First-principles data

When M-type lutetium orthotantalate is calculated with LAK (remark: doubtful: it includes the strain energy of another functional's geometry), the E_form is -3.62 eV per atom.
When Ag4 Ca5 Pd1(101) (P4/mmm) (7.1 Å thin film) is calculated with optB88-vdW, the calculated band gap is 0.00 eV.
When a (100) slab of InPO4 (indium(III) phosphate) (I-4) (5.2 Å thin film) is calculated with HSE12s, the E_vac − E_VBM is 9.71 eV.
When Ga2Al3PAs4 (R3m) is calculated with GW (G0W0@r2SCAN), the calculated width of the largest electronic gap close to E_F is 2.079 eV and the calculated occupied-unoccupied gap is 2.079 eV.
When Ta_Zr in Ca1 Pd9 Zr2 (P4/mmm) (1-in-4 replacement) is calculated with r²SCAN, the cell length a is 4.009 Å, the c lattice constant is 12.08 Å, the avg. dopant–NN distance (12 neighbors) is 2.782 Å and the relative change in mean atomic volume is -0.951 %.
We ran rVV10 on Li_i^{×} in S6 Se2 Sn3 Ti1 (P3m1) (pure-element reservoirs, 36-atom supercell) (remark: doubtful) and found that its E_form is -2.10 eV.
When Mn3Zn2Ga2 (C2/m) is calculated with PET-OMat-S (machine-learned potential), the E_form is -0.01 eV per atom.
When v_Se^{×} (site 3 of 3) in ordered WS0.5Se1.5 (Imm2) (24 atoms/cell) is calculated with r²SCAN, the calculated width of the largest electronic gap close to E_F is 0.742 eV and the calculated occupied-unoccupied gap is 0.742 eV.
We ran r2SCAN+rVV10 on Cr1 Hf1 P1 (P-62m) and found that its atomic volume is 14.0 Å³ per atom.
When Cu_i^{×} in ordered Ag3Ta0.5Nb0.5S4 (P-4m2) (pure-element reservoirs, 32-atom supercell) is calculated with HSE06 (remark: doubtful: it includes the strain energy of another functional's geometry), the E_form is 1.36 eV.
We ran r²SCAN on Al_Hg (site 1 of 2) in Ag3 Hg2 In3 Te8 (P-4) (1-in-4 replacement) and found that its cell length a is 6.535 Å, its c lattice constant is 12.88 Å, its avg. dopant–NN distance (4 neighbors) is 2.661 Å and its relative change in mean atomic volume is -0.165 %.
When Hf5 Ni1 Ru4 (P4/mmm) is calculated with LDA, the calculated band gap is 0.00 eV.
When Cu_Mg (next to 9 In and 3 Mg) in In3 Mg4 (P6_3/m) (1-in-16 replacement) is calculated with PBEsol (remark: doubtful), the energy of substitution is 0.67 eV.
When Al8 Mo2 W1(100) (C2/m) (13.5 Å thin film) is calculated with HSE06 (remark: doubtful: it includes the strain energy of another functional's geometry), the surface energy γ is 2.57 J/m2.
When S2 Se2 V1 Zr1 (P2/m) is calculated with r2SCAN+D3(BJ), the cell length a is 5.953 Å, the cell length b is 3.533 Å, the c lattice constant is 6.118 Å, the crystallographic density D_x is 4.701 g/cm3, the mean distance to the closest neighbouring atom is 2.477 Å and the angle β between the conventional lattice vectors a and c is 90.86 deg.
We ran HSE06 on the (110) surface of NbCo2Cu (Fm-3m) (10.2 Å film) and found that its electronic DOS in a window of about ±0.2 eV centered on the Fermi energy is 0.465 states/eV per atom.
When Al3 Nb2 Pt3 (Pmmn) is calculated with BEEF-vdW, the atomic volume is 16.0 Å³ per atom.
We ran r2SCAN+D3(BJ)-ATM on Br1 S6 Sc6 Te5 (C2/m) (dopants close together) (remark: doubtful: it includes the strain energy of another functional's geometry) and found that its pair binding energy (negative = bound) is -1.166 eV.
We ran LDA on N1 Ta1 V2(001) (C2/m) (5.6 Å thin film) (remark: doubtful: it includes the strain energy of another functional's geometry) and found that its surface energy γ is 3.91 J/m2.
When V2O3 (vanadium trioxide) (C2/m) is calculated with HSEsol, the calculated band gap is 0.00 eV. Experimentally, V2O3 (C2/c) has a band gap of 0.6 eV (at an unstated temperature).
We ran HISS on As5 Co3 La3 Ni3 P1 (Cmme) (dopants close together) (remark: doubtful: it includes the strain energy of another functional's geometry) and found that its pair binding energy (negative = bound) is -0.075 eV.
When Ag_Ir in ordered CaIrGa0.5Al0.5 (C2/c) (1-in-8 replacement) is calculated with r²SCAN, the cell length a is 8.383 Å, the cell length b is 14.03 Å, the c lattice constant is 5.939 Å, the avg. dopant–NN distance (4 neighbors) is 2.690 Å and the relative change in mean atomic volume is 1.916 %.
We ran r2SCAN+D3(BJ)-ATM on C2 Ga1 Se1 Ti4(11-20) (P-6m2) (4.7 Å thin film) and found that its electronic DOS in a window of about ±0.2 eV centered on the Fermi energy is 0.684 states/eV per atom.
When Ba7 O1 Sb4 (C2/m) is calculated with r²SCAN, the E_form is -1.50 eV per atom.
When Ge2 Mo1 V2 (P4/mbm) is calculated with PBEsol, the elastic modulus C33 is 247.6 GPa, the elastic modulus C44 is 120.7 GPa, the ν (Hill average) is 0.297, the polycrystalline P-wave velocity is 6.270 km s⁻¹, the isotropic aggregate V_S is 3.369 km s⁻¹ and the Θ_D (elastic) is 463.5 K.
When a neutral N interstitial in GaAl4B3N8 (Cm) (48-atom cell, from the pure elements) is calculated with PBEsol (remark: doubtful: the cell isn't fully relaxed), the E_form is 1.82 eV.
When Ag3 In1 Pd3 Sb1 (Imm2) is calculated with HSE06, the atomic volume is 17.7 Å³ per atom.
When v_Ag^{×} in tetragonal CsAgCl2 (32 atoms/cell) is calculated with PBEsol, the calculated width of the largest electronic gap close to E_F is 2.133 eV and the calculated occupied-unoccupied gap is 0.000 eV. In the lab, CsAgCl2 (Cmcm) shows an optical gap of 4.38 eV (powder, indirect, microcrystals grown with NaCl additive (Na/Ag = 0.5), Tauc plot).
We ran SevenNet-l3i5+D3(BJ) (machine-learned potential) on the (100) surface of SrGeOSe2 (P212121) (9.3 Å film) and found that its surface energy γ is 0.63 J/m2.
We ran PBEsol+DMFT on v_O^{×} (next to 1 Mn and 1 Ti) in Ba3 Mn1 O9 Ti2 (P-3m1) (30 atoms/cell) and found that its largest screened d-shell local moment in the paramagnetic phase is 3.845 μB and its maximum instantaneous local moment of a d shell is 3.936 μB.
When Au4 Ba3(010) (Immm) (11.7 Å thin film) is calculated with PBEsol, the work function Φ is 2.72 eV.
When Sc2AlInN4 (Pm) is calculated with r²SCAN, the bulk modulus is 155 GPa.